Crystal  Space group  Case  Method  Theoretical Eg [eV]  expt.
NiS2  P21/c  two-dimensional crystal, 1 layer thick  HSE06  2.51  bulk NiS2 (cubic pyrite, Pa-3): band gap 0.3 eV (300 K, optical studies)
YIr2B2  Fddd  -  r2SCAN+SOC  0.00  -
Hf5Rh4Cu(110) surface  P4/mmm  9.2 Å thick film  HSE06  0.00  -
LaZnAl  Pnma  (100) surface, 11.5 Å film  PBEsol  0.00  -
SrTiF6(11-20) surface  R-3m  3.6 Å thick film  HSE06  7.00  -
ZrNiSi  I4/mmm  -  rMS-RPBEl  0.00  -
Y2PTe(11-20) surface  P63/mmc  4.1 Å thick film  HSE06  0.00  -
Cs2GeBr6(111) surface  Fm-3m  12.3 Å thick film  GW (G0W0@r2SCAN)  4.18  -
PdNiSn4  P21/c  (001) surface, 10.2 Å film  HSE06  0.00  -
ZrRu2SiGe  I4mm  -  HISS  0.00  -
CsRbAgAuSSe  P1  -  r²SCAN  1.96  -
Cu2Bi2O2SSe  P4mm  -  HISS  1.65  BiCuOS0.5Se0.5 (alloy, P4/nmm): band gap 0.89 eV (infrared diffuse reflectance)
Pd2Ag5(001) surface  C2/c  7.3 Å thick film  PBEsol  0.00  -
Ca4PdIn(001) surface  C2/c  8.4 Å thick film  r2SCAN+SOC  0.00  -
Cs2PbBrI3  Immm  -  LDA  1.77  -
SrGa2Al  Pnma  -  r2SCAN+SOC  0.00  -
Al4N2PSb  Amm2  -  PBEsol  0.00  -
Ba2CaRuFe2O9  P-3m1  -  HSE06  0.00  -
VTe5  Cmcm  two-dimensional crystal, thickness of 2 layers  HSE06+D3(BJ)  0.00  -
Pb4SSeTe2  C2/m  (010) surface, 8.8 Å film  HSE06  1.65  -
Hf2IrCo2(101) surface  P4/mbm  9.1 Å thick film  HSE06  0.00  -
Ti2RuAu  P4/mmm  (110) surface, 8.6 Å film  HSE12s+SOC  0.00  -
Li2AlGaTe4  I-4  -  GW (G0W0@PBE)  2.68  -
BaAuGe2  Cmcm  -  LDA  0.00  -
Al3In9P2Sb10  Cm  -  N12-SX  0.72  -
MoRh2(100) surface  Pnma  7.1 Å thick film  HSE06  0.00  bulk MoRh2 (ε, hexagonal, P63/mmc): band gap 0 eV (a metal, no gap)
Hf2ZrTiN2  Amm2  (010) surface, 11.2 Å film  HSE06  0.00  -
TaWMo2(010) surface  Immm  6.7 Å thick film  HSE06  0.00  -
TiRhCuSn(110) surface  F-43m  6.6 Å thick film  HSE06  0.00  -
BaGe2  P6/mmm  -  vdW-DF-C09  0.00  BaGe2 (orthorhombic, Pnma): band gap 1.0 eV
W4AlIn3O16  P-1  -  r²SCAN  0.00  -
MoRu7  P-6m2  -  PBEsol  0.00  -